Calculated properties

DFT-PBE predicts that Lu2 Mg9 Sc1 in P-3m1, trigonal has a formation energy of 0.0 eV/atom.
PW91 gives ordered Cd₀.₅Zn₀.₅O in P3m1, trigonal ((0001) biaxial strain, ε = +2.25%) (remark: doubtful: the gap is so narrow that the bands may be crossed or inverted) a calculated band gap of 0.1 eV.
rev-vdW-DF2 predicts that Bi8Te9 in R-3m has a volume of 36 Å³/atom. As measured, it has a volume of 34.02 Å³/atom (diffraction).
DFT-PBE predicts that delta-WN has an elastic constant C13 of 252.2 GPa, an elastic constant C33 of 699.9 GPa and an elastic constant C44 of 110.9 GPa.
WC predicts that CuNi2O4 in Fd-3m (+1.6% biaxial strain in the (001) plane) has a magnetic moment of 0.1 μB/atom.
DFT-PBE gives a nanosheet of ordered W₀.₅Mo₀.₅Se₂ an ionization potential of 5.2 eV.
PBE0@PBE gives B1 NaBr (external pressure of 1.5 GPa) a calculated smallest direct gap of 6.306 eV. Experimentally, NaBr (rock-salt, Fm-3m) at ambient pressure has a band gap of 7.5 eV (approximate).
DFT-PBE predicts that Al1 In1 N4 Sc2 in R3m, rhombohedral (R3m site ordering, fraction of unlike pairs = 30%) has a volume of 11 Å³/atom.